HSE06 gives monoclinic ZnCuNi2 in C2/m, monoclinic (remark: doubtful; without LO-TO splitting) a top zone-centre optical mode of 268 1/cm.

r2SCAN gives monoclinic In2PAs in C2/m, monoclinic (remark: without LO-TO splitting) a top zone-centre optical mode of 446 1/cm.

PBEsol predicts that tetragonal Al5PAs4 in I-4, tetragonal (remark: without LO-TO splitting) has a top zone-centre optical mode of 406 1/cm.

PET-OMat-S (machine-learned potential) gives InGa3P3As in R3m (remark: without LO-TO splitting) a top zone-centre optical mode of 350 1/cm.

Measurements on unstrained CoSi (B20 cubic, P213) find a highest zone-centre phonon of 423.4 cm⁻¹ (single crystal, 40 K, inelastic neutron scattering). SG4 gives B20 CoSi in P213 (+2.4% uniaxial strain along [110]) (remark: without LO-TO splitting) a top zone-centre optical mode of 443 1/cm.

PBEsol gives Tl3PS3 in R3m (remark: without LO-TO splitting) a top zone-centre optical mode of 430 1/cm.

PET-MAD-S 1.6 (machine-learned potential) gives monoclinic Al4AgZnAu4Sr2 in C2/m, monoclinic (remark: without LO-TO splitting) a top zone-centre optical mode of 295 1/cm.

Experimentally, SiP (Cmc21) at ambient pressure has a highest zone-centre phonon of 554 cm⁻¹ (polarised Raman). SevenNet-l3i5+D3(BJ) (machine-learned potential) predicts that rhombohedral silicon monophosphide in R-3m, rhombohedral (at 3 GPa) (remark: without LO-TO splitting) has a top zone-centre optical mode of 520 1/cm.

HSE06+D3(BJ) gives orthorhombic gold(II) fluoride in Cmce, orthorhombic (remark: without LO-TO splitting) a top zone-centre optical mode of 512 1/cm.

PBEsol gives orthorhombic Ti2Ba3O7 in Fmm2, orthorhombic (-1.5% uniaxial strain along [010]) (remark: without LO-TO splitting) a top zone-centre optical mode of 639 1/cm.

PBEsol predicts that LaZnSi in P-6m2 (+3% biaxial strain in the (0001) plane) (remark: without LO-TO splitting) has a top zone-centre optical mode of 285 1/cm.

MACE-MPA-0 (machine-learned potential) predicts that orthorhombic Zn4YBa in Immm, orthorhombic (remark: doubtful: it relaxed to a cell whose proportions differ from the given one's by over 8%; without LO-TO splitting) has a top zone-centre optical mode of 141 1/cm.

PBEsol gives Mn2IrIn in F-43m (remark: not the ground state; without LO-TO splitting) a top zone-centre optical mode of 230 1/cm.

PET-MAD-S 1.6 (machine-learned potential) gives trigonal Zn2Cu2Ca3P4 in P-3m1, trigonal (-3% uniaxial strain along [0001]) (remark: without LO-TO splitting) a top zone-centre optical mode of 319 1/cm.

r2SCAN gives Al3PAs2 in Imm2 (remark: without LO-TO splitting) a top zone-centre optical mode of 422 1/cm.

r2SCAN gives MAX-phase InZr2N (-1.5% biaxial strain in the (0001) plane) (remark: without LO-TO splitting) a top zone-centre optical mode of 525 1/cm.